Simulation summary

Formula & Space group & Case & Theory & Remark & Result & experiment \\
\hline
AgSnSb & P3m1, trigonal & biaxial ε$_{∥}$ = -0.5%, (0001) plane & r2SCAN & - & electronic DOS in a window of about ±0.2 eV centered on the Fermi energy 0.412 states/eV per atom; ⟨v$_{F}$⟩ 8.727 10⁵ m/s; strain-induced change in total energy 0.161 meV/atom; mean in-plane stress σ$_{∥}$ (positive = tensile) -0.205 GPa & - \\
ZnGaAlS$_{4}$ & I$\bar{4}$, tetragonal & biaxial ε$_{∥}$ = +2.4%, (001) plane & PBEsol+D3(BJ) & - & calculated minimum direct energy gap 2.645 eV & - \\
wurtzite ZnTe & P63mc & +2% uniaxial strain along [11-20] & HSE06 & - & calculated E$_{gap}$ 2.1 eV & ZnTe (P63mc): band gap 2.3 eV (nanostructure, micro-photoluminescence of single nanowires at room temperature) \\
C$_{6}$Br$_{3}$Cl$_{3}$ & C2/c, monoclinic & - & rev-vdW-DF2 & - & formation enthalpy 0.0 eV atom⁻¹ & - \\
CdMnTe$_{2}$ & R3m, rhombohedral & - & PBEsol & not the ground state & maximum site-projected spin moment 4.260 μ_B & - \\
C6H10Cl4N4Sn & P-1 & - & DD-r2SCANH & - & calculated minimum direct energy gap 3.947 eV & - \\
Fe$_{4}$ZnGa$_{3}$ & R$\bar{3}$m, rhombohedral & - & BEEF-vdW & - & magnetization M 0.5 Bohr magnetons per atom & - \\
SrCaTeO$_{5}$ & Cm, monoclinic & - & HSE06 & - & electron effective mass 0.59 m_0 & - \\
ZnAl$_{4}$As$_{4}$S & R3m, rhombohedral & - & LDA & - & m$_{h}$* (harmonic average over directions) 0.279 m_0 & - \\
HfFeCo$_{4}$ & F$\bar{4}$3m, cubic & - & PET-OMat-S (machine-learned potential) & - & lowest Γ-point phonon frequency excluding acoustic modes (imaginary reported as negative) 107.4 cm-1 & - \\
NiPdSe$_{2}$ & Pnnm, orthorhombic & - & PBEsol & - & electronic DOS in a window of about ±0.2 eV centered on the Fermi energy 0.559 states/eV per atom & - \\
Ni$_{2}$AgCu$_{5}$ & C2/m, monoclinic & +3% [001] uniaxial strain, lateral dimensions fixed & PET-OMat-S (machine-learned potential) & - & strain-induced change in total energy 7.529 meV/atom; longitudinal stress in uniaxial tension (+) or compression (−) 6.295 GPa & - \\